DFT results

Within r2SCAN0, LiBaB9O15 [No. 167] is found to have an a-axis length of 10.964 Å and a cell length c of 16.993 Å. When it is measured, a = 10.982, c = 17.067 Å (diffraction).
Within r2SCANh, CdSb-type zinc monoantimonide is found to have an a-axis length of 6.200 Å, a b-axis lattice constant of 7.735 Å and a cell length c of 8.135 Å. Measurements on ZnSb (Pbca) find a = 6.218, b = 7.741, c = 8.115 Å (diffraction, on the paper's own axes).
Within revPBE, δ-cesium lead triiodide is found to have an a-axis length of 11.529 Å, a b-axis lattice constant of 4.989 Å and a cell length c of 18.638 Å. In the lab, CsPbI3 (Pnma) shows a = 8.864, b = 12.484, c = 8.578 Å (295 K, diffraction, on the paper's own axes).
YNiSi3 [No. 65] was studied in r2SCAN+rVV10, where its a-axis length equals 3.914 Å, its b-axis lattice constant equals 20.907 Å and its cell length c equals 3.945 Å. Experimentally, it has a = 3.93, b = 21.021, c = 3.96 Å (single crystal, single-crystal X-ray diffraction, on the paper's own axes).
Within SCAN, cesium silver indium chloride double perovskite is found to have an a-axis length of 10.477 Å. When it is measured, a = 10.469 Å (213 K, diffraction).
InSb2S4Cl [No. 12] was studied in BEEF-vdW, where its a-axis length equals 20.618 Å, its b-axis lattice constant equals 3.920 Å, its cell length c equals 12.023 Å and its unit-cell angle β equals 119.29 °. Experimentally, it has a = 19.877, b = 3.852, c = 11.484 Å (293 K, X-ray diffraction, on the paper's own axes).
Within r2SCAN+D4, fluorite-type strontium chloride [No. 225] is found to have an a-axis length of 6.969 Å. In experiments on it, a = 6.977 Å (fluorite type).
rock-salt silver(I) chloride [No. 225] was studied in r2SCANh, where its a-axis length equals 5.552 Å. Experiment gives it a = 5.55 Å.
Within revPBE, HfRh [Pm-3m] is found to have an a-axis length of 3.291 Å. As measured, HfRh (Pm-3m) has a = 3.227 Å (experimental value quoted from Pearson's Handbook).
Within DFT-PBEsol, antifluorite diberyllium boride [No. 225] is found to have an a-axis length of 4.553 Å. Experimentally, it has a = 4.67 Å (cubic).
Within DFT (LDA), TaV2 Laves phase [No. 227] is found to have an a-axis length of 6.986 Å. When TaV2 (Fd-3m) is measured, a = 7.16 Å (diffraction).
NdVO4 (neodymium vanadate) [No. 141] was studied in BLYP, where its a-axis length equals 7.493 Å and its cell length c equals 6.534 Å. As measured, NdVO4 (I41/amd) has a = 7.331, c = 6.436 Å (powder).
Within MS2, Nb2AlC MAX phase is found to have an a-axis length of 3.101 Å and a cell length c of 13.877 Å. In the lab, Nb2AlC (P63/mmc) shows a = 3.107, c = 13.888 Å (X-ray diffraction).
L21 Ni2TaAl was studied in B3LYP, where its a-axis length equals 5.992 Å. Experiment gives it a = 5.96 Å.
Within DFT-PBEsol, 1T-vanadium diselenide is found to have an a-axis length of 3.277 Å and a cell length c of 6.176 Å. Measurements on VSe2 (P-3m1) find a = 3.36, c = 6.13 Å (CdI2 type (C6)).
Within HSEsol, AlN [F-43m] is found to have an a-axis length of 4.348 Å. When AlN (F-43m) is measured, a = 4.38 Å (zincblende, 298 K).
Within HSEsol, theta-CuAl2 [I4/mcm] is found to have an a-axis length of 6.044 Å and a cell length c of 4.730 Å. Measurements on it find a = 6.06, c = 4.87 Å (θ).
Within r2SCAN+D3, rock-salt potassium bromide is found to have an a-axis length of 6.547 Å. As measured, it has a = 6.59 Å (298 K).
A15 triniobium aluminide [No. 223] was studied in DFT-r2SCAN, where its a-axis length equals 5.181 Å. In experiments on it, a = 5.187 Å (Cr3Si type).
Ru2VSi [No. 225] was studied in B3LYP, where its a-axis length equals 5.959 Å.
Within r2SCAN0, YCo3B2 [No. 191] is found to have an a-axis length of 5.192 Å and a cell length c of 2.953 Å. Experimentally, it has a = 5.031, c = 3.036 Å (polycrystal, powder XRD).
Within optB86b-vdW, Rb3Ti3O(PO4)3(P2O7) [No. 29] is found to have an a-axis length of 18.336 Å, a b-axis lattice constant of 6.334 Å and a cell length c of 14.845 Å. Experiment gives it a = 18.297, b = 6.304, c = 14.794 Å (orthorhombic, single crystal, 296.15 K, single-crystal XRD, on the paper's own axes).
AlB2-type VB2 [P6/mmm] was studied in AM05, where its a-axis length equals 2.980 Å and its cell length c equals 2.976 Å. Experimentally, it has a = 2.998, c = 3.057 Å (AlB2 type).
PbVO3Cl [No. 62] was studied in DFT (LDA), where its a-axis length equals 9.850 Å, its b-axis lattice constant equals 5.183 Å and its cell length c equals 6.972 Å. Experiment gives PbVO3Cl (Pnma) a = 10.022, b = 5.288, c = 7.171 Å (single crystal, 153 K, single-crystal X-ray diffraction, on the paper's own axes).